Calculated properties

1. CoPd₃ [P4/mmm, no. 123]: WC net magnetization 0.7 μB per atom [experiment: CoPd3 (alloy, Fm-3m): saturation moment per atom 0.85 μB (magnetic induction)]
2. SnPbSi [Cm, no. 8]: PET-MAD-S 1.6 (machine-learned potential) shear modulus (VRH average) 21.60 GPa, VRH Young's modulus 56.11 GPa
3. Fe₂Co₃Ni₃ [Pmmm, no. 47], -2.4% uniaxial strain along [100]: PET-OMat-S (machine-learned potential) strain energy 2.213 meV per atom, uniaxial stress (tension positive) -2.649 GPa
4. Na2ZrMoO6 [R3]: HSE06 calculated bandgap energy 3.3 eV
5. Ga4S3Te3 [C2/m], at 3 GPa: LDA DOS within ~0.2 eV of EF 0.252 states/eV per atom
6. NbMoCN [P3m1, no. 156], +0.5% uniaxial strain along [0001]: r2SCAN DOS within ~0.2 eV of EF 0.313 states/eV per atom, mean carrier speed at the Fermi energy 3.571 10⁵ m/s
7. ZnSnN₂ (zinc tin nitride) [R3m, no. 160], at 3 GPa: PBEsol volume per atom 13 Å^3/atom
8. orthorhombic dicalcium silicide, +5.4% shear strain between [100] and [010]: PBE+D3(BJ) lowest zone-center optical phonon frequency (negative if imaginary) 94.79 cm^-1
9. 2H-tungsten(IV) telluride: LDA volume per atom 24 Å^3/atom
10. ScNbNi₂ [Pm, no. 6], +3% uniaxial strain along [001], other dimensions held: PBE calculated bandgap energy 0.0 eV
11. PbSnI4 [R-3m]: rev-vdW-DF2 unit-cell parameter a 4.526 Å, c-axis lattice parameter 42.28 Å, D_calc 5.536 g/cc, mean NN distance 3.226 Å
12. Ga₇AlSb₃As₅ [Cm, no. 8]: MACE-MPA-0 (machine-learned potential) volume per atom 26 Å^3/atom